When Au3NbTe4 (P-43m) (biaxially strained by -2% in the (110) plane) is calculated with TM, the volume is 28.6 Å³/atom. When CuAu-ordered CuAlSe2 is calculated with HSE06+D3, the volume is 21.6 Å³/atom. When CuAlSe2 (I-42d) is measured, the volume is 21.54 Å³/atom (diffraction). When Al6Si5 (R-3c) is calculated with r²SCAN, the volume is 19.3 Å³/atom. We ran rVV10 on CuAlS2 (Pm) (at 0.5 GPa) and found that its volume is 18.7 Å³/atom. Experimentally, CuAlS2 (I-42d) at ambient pressure has a volume of 18.38 Å³/atom (diffraction). When MgO (R3m) is calculated with r²SCAN, the volume is 11.9 Å³/atom. Measurements on MgO (Fm-3m) find a volume of 9.34 Å³/atom (300 K, diffraction). We ran HSE06 on MoInO4 (I41md) and found that its volume is 12.2 Å³/atom. We ran PET-OMat-S (machine-learned potential) on MgCdSe2 (P-4m2) (biaxially strained by +1.5% in the (100) plane) and found that its volume is 28.9 Å³/atom. When PtCuZn (I4mm) is calculated with LDA, the volume is 12.7 Å³/atom. When RbK2InCl4 (P2/m) (biaxially strained by -0.75% in the (001) plane) is calculated with PBEsol, the volume is 31.5 Å³/atom. When Ta3WCo2 (Fmm2) (-0.75% biaxial strain in the (001) plane) is calculated with HSE06, the volume is 14.8 Å³/atom. When MgAgSe2O6 (C2/m) is calculated with r2SCAN+D3(BJ), the volume is 14.3 Å³/atom. When SrCa2F6 (P-31m) is calculated with PET-MAD-S 1.6+D3(BJ) (machine-learned potential), the volume is 16.7 Å³/atom. When HfZrSnSe6 (P312) is calculated with HSE06+D3(BJ), the volume is 24.3 Å³/atom. When MgZnSe2 (R3m) (external pressure of 6 GPa) is calculated with r²SCAN, the volume is 22.4 Å³/atom. We ran HSE06 on Zn3CdSSeTe2 (Cm) and found that its volume is 26.5 Å³/atom. We ran PBEsol on Ba2ZnIn (P4/mmm) and found that its volume is 34.5 Å³/atom. We ran PET-OMat-S+D3(BJ) (machine-learned potential) on MgVO3 (Cmcm) and found that its volume is 14.2 Å³/atom. As measured, MgVO3 (Cmmm) has a volume of 13.88 Å³/atom (diffraction). When ZrSiO4 (I41/amd) is calculated with PBEsol, the volume is 10.9 Å³/atom. When it is measured, the volume is 10.90 Å³/atom (diffraction). We ran mBEEF on CdSnAs2 (P-4m2) (biaxially strained by +2.4% in the (001) plane) and found that its volume is 29.1 Å³/atom. We ran r²SCAN on Si2GeSn (P3m1) (biaxially strained by -2% in the (10-10) plane) and found that its volume is 23.4 Å³/atom. When KNa2Au3SbP (R3m) (biaxially strained by -1.6% in the (0001) plane) is calculated with PBEsol, the volume is 23.8 Å³/atom. We ran MACE-MPA-0 (machine-learned potential) on SrRhGa (P4/nmm) and found that its volume is 24.7 Å³/atom. When Al3InP3Sb (Pmm2) is calculated with PBEsol, the volume is 23.6 Å³/atom. When ScRhPtSn (I-4m2) is calculated with PET-MAD-S 1.6 (machine-learned potential), the volume is 16.9 Å³/atom. We ran MACE-MPA-0 (machine-learned potential) on HfV2N (P4/nmm) and found that its volume is 12.7 Å³/atom. We ran LDA on Li2Zn2PSb (R3m) and found that its volume is 17.4 Å³/atom. We ran LDA on ZrSn2 (Fddd) and found that its volume is 21.6 Å³/atom. We ran HSE06+D3(BJ) on Bi2OTe2 (C2/m) and found that its volume is 26.9 Å³/atom. When AlGa3N3As (Cm) is calculated with PBEsol, the volume is 13.6 Å³/atom. We ran SOGGA on Au3Ag4 (Immm) ([010] axis strained uniaxially by +3.6%) and found that its volume is 16.6 Å³/atom. When AgAlTe2 (Pmn21) (biaxially strained by +0.8% in the (100) plane) is calculated with SCAN+rVV10, the volume is 30.4 Å³/atom. In experiments on unstrained AgAlTe2 (I-42d), the volume is 29.31 Å³/atom (diffraction). We ran HSE06 on Mg2Zn2S3Te (R3m) (+1.5% biaxial strain in the (0001) plane) and found that its volume is 24.1 Å³/atom.